With DFT-LDA, we obtain for a substitutional Pd atom (Pd_Co) in beta-cobalt (sublattice concentration 1/27) a near-Fermi-level density of states (DOS, window half-width ≈ 0.4 eV) of 1.265 states/eV per atom, an electron spin polarization in an energy window around E_F of -43.65 %, a M_tot per cell of 41.08 μ_B and a largest single-site spin moment (m_max) of 1.611 μ_B.

With PET-OMAD-S (machine-learned potential), we obtain for the (11-20) surface of GeSnPCl [R3m, #160] (5.9 Å thick film) a surface energy per unit area of 0.47 J m-2.

Calculations on Ga2Al2Sb3As [Cm, #8] with DFT (PBE) yield a formation enthalpy of -0.22 eV atom⁻¹.

Calculations on Pd substituting for Rh in Li2RhGa [F-43m] (1 in 8) with r2SCAN meta-GGA (remark: doubtful) yield a substitutional energy of -0.20 eV.

Calculations on ordered Mg0.25Zn0.75O [P3m1, #156] with DFT-LDA yield a mean atomic volume of 11.5 Å^3/atom.

With PET-OMat-S (machine-learned potential), we obtain for the (1 1 0) surface of Heusler ZrCo2Sn [Fm-3m, #225] (4.4 Å thick film) a surface energy per unit area of 1.38 J m-2.

Calculations on Ga3Sc2AlN6 [P31m, #157] with HSEsol yield a calculated E_g of 3.76 eV.

With MACE-MPA-0 (machine-learned potential), we obtain for Y4O4TeSe [Cmmm, #65] a formation enthalpy of -3.09 eV atom⁻¹.

Calculations on Na8CdSb3 [Cm, #8] (dopants close together) with DFT (PBEsol) (remark: doubtful) yield a pair interaction energy (negative = attractive) of -0.273 eV.

Calculations on neutral antisite vanadium on the Zr sublattice in C15 ZrV2 [Fd-3m, #227] (supercell of 24 atoms, under vanadium-rich conditions) with r2SCAN meta-GGA yield an E_form of 0.57 eV.

With optB88-vdW, we obtain for a 2D slab of WMoS2Se2 [Cm, #8] (2L) a calculated E_g of 1.22 eV. In experiments on WMoS2Se2 (alloy, P63/mmc), the optical gap is 1.74 eV (nanostructure, UV-Vis absorbance).

Calculations on the (11-20) surface of bismuth antimonide [R3m, #160] (4.4 Å thick film) with TPSS (remark: doubtful: it includes the strain energy of another functional's geometry) yield a surface energy per unit area of 0.22 J m-2.

With DFT (PBE), we obtain for the (11-20) surface of IrCoSi4 [R-3m, #166] (5.8 Å thick film) a near-Fermi-level density of states (DOS, window half-width ≈ 0.2 eV) of 0.529 states/eV per atom.

With DFT (PBEsol), we obtain for a neutral N-site vacancy (V_N) (site 1 of 2) in Ti4CN3 [R-3m, #166] (32-atom host supercell) an average outward displacement of the defect's nearest neighbors of 0.060 Å and a maximum atomic displacement in the host lattice of 0.066 Å.

Calculations on a neutral P self-interstitial (P_i) in gallium phosphide [C2/m, #12] (biaxial ε_∥ = -1% on (11-20), 36 atoms/cell) with HSE06 hybrid DFT yield a calculated largest gap near E_F of 0.371 eV and a calculated energy separation between the highest filled and lowest empty states of 0.000 eV. In the lab, undoped GaP (F-43m) shows a band gap of 2.26 eV (300 K).

Calculations on TiIrBr6 [C2, #5] with PBE+D3(BJ) yield an a of 6.358 Å, a cell length c of 6.473 Å, a ρ of 5.610 g/cm³, an avg. NN distance r_NN of 2.515 Å, a lattice angle β of the conventional cell of 108.5 ° and a mean interlayer d-spacing of 6.138 Å.